DFT results

DFT-HSE06 predicts that Sr2ZnMoO6 [P21/c] has a calculated bandgap of 3.66 eV. Experimentally, Sr2ZnMoO6 (I4/m) has a band gap of 2.7 eV (powder, diffuse reflectance).

DFT-r2SCAN gives La2Pd3Ge3 [Pmmn] an occupation n_4s per Ge atom of 1.4, a centre of gravity of the occupied Ge 4s states with respect to the Fermi energy of -8.82 eV, an occupation n_4p per Ge atom of 2.9 and a centre of gravity of the occupied Ge 4p states with respect to the Fermi energy of -2.84 eV.

DFT-r2SCAN gives La2FeSi2 [C2/m] a normalized volume derivative of the magnetic moment, (V/M)(dM/dV) of 0.78 and an incompressibility K of 62.2 GPa.

DFT-r2SCAN predicts that NiAs-type nickel bismuthide has an optical dielectric constant (real part, 633 nm) of -7.2 and an ε2 at 633 nm of 16.

r2SCAN+U+rVV10 gives Al2TiBr8 [C2/c] a separation of the two highest valence bands in the VBM spin channel of 0.01 eV.

DFT-r2SCAN predicts that ScRu4Ge3 [I4/mmm] has an optical dielectric constant (real part, 633 nm) of 15 and an ε2 at 633 nm of 15.

DFT-r2SCAN predicts that Ta2Fe3Pt4 [C2/m] has a cell volume per atom of 14.7 Å^3/atom.

r2SCAN+rVV10 gives AgPbPuSe3 [P21/m] a magnetic moment of 0.83 μ_B/atom.